r²SCAN-L gives ScPt$_{6}$Ag (#123) (-0.8% biaxial strain parallel to (001)) a density of states within about 0.2 eV of the Fermi level of 0.970 states/eV per atom, an energy relative to the unstrained cell of 1.794 meV/atom and a mean in-plane stress, positive in tension of -2.031 GPa.
LDA (VWN) gives hcp Ni (P63/mmc) (-2% biaxial strain in the (10-10) plane) a density of states within about 0.2 eV of the Fermi level of 1.990 states/eV per atom, a mean Fermi velocity of 1.932 10⁵ m/s, a spin polarisation near the Fermi level of -82.44 % and a largest spin moment on one atom of 0.613 μB. When unstrained Ni (Fm-3m) is measured, the ordered moment is 0.62 μB (for Ni, neutron scattering).
r²SCAN gives Ti$_{2}$NbCu$_{6}$ (#191) a density of states within about 0.2 eV of the Fermi level of 0.515 states/eV per atom.
LDA gives PtAg3Cu4 (Pmm2) a density of states within about 0.2 eV of the Fermi level of 0.249 states/eV per atom.